Computed values

- IrPt3Ni3 (10-11) (R-3), thickness t = 11.0 Å: DFT-r2SCAN DOS near EF (about ±0.2 eV) 1.048 states/eV per atom, spin polarization near the Fermi level -35.70 %, maximum local spin moment 1.034 μB
- Y3Zr3TaN8 (R-3m), Vac_{Zr} (q = 0) center, 30-atom host supercell, chemical potentials taken from the elemental phases: DFT-r2SCAN defect formation energy 6.73 eV
- AuAsO4 (100) (I-4), thickness t = 9.0 Å: DFT-PBEsol surface energy per unit area 0.33 J/m^2
- Ni6Co3Cu2Al (Immm): DFT-PBEsol mean interatomic distance between cobalt and its 12 nearest neighbouring atoms 2.474 Å
- Rb2InGaAs2O (Cm): DFT (LDA) (remark: doubtful: it includes the strain energy of another functional's geometry) ΔEf -0.85 eV per atom
- Cd6STe5 (P3m1): DD-PBE0 calculated width of the largest electronic gap close to EF 1.171 eV, calculated E_LUMO − E_HOMO 1.171 eV
- NbMo2Al12 (Cm): SevenNet-l3i5 (machine-learned potential) volume per atom 16.4 A^3/atom
- Bi2O2Se (bismuth oxyselenide) (I4/mmm), Cr_{Bi} center, 1 of 10 replaced: DFT-HSE06 calculated E_LUMO − E_HOMO 0.759 eV, M_tot per cell 3 μB, maximum local spin moment 2.892 μB
- Mg2NiTe3 (P6322): DFT-PBEsol (remark: not the ground state; doubtful) ΔEf -0.44 eV per atom
- RhAl3 (0001) (P63/mmc), thickness t = 7.7 Å: rev-vdW-DF2 (remark: doubtful: it includes the strain energy of another functional's geometry) surface energy per unit area 1.55 J/m^2
- TaIrGe (Pnma): DFT-r2SCAN calculated bandgap 0.00 eV; vs measured: TaIrGe (cubic half-Heusler (LiAlSi-type), F-43m): band gap = 1.64 eV (ceramic, 300 K, UV-vis diffuse reflectance)
- MgZn3SeSTe2 (C2): DFT-HSE06 MgZn3Se2Te2–MgZn3S2Te2 mixing energy (Pmm2 endmembers as reference) 0.781 meV per atom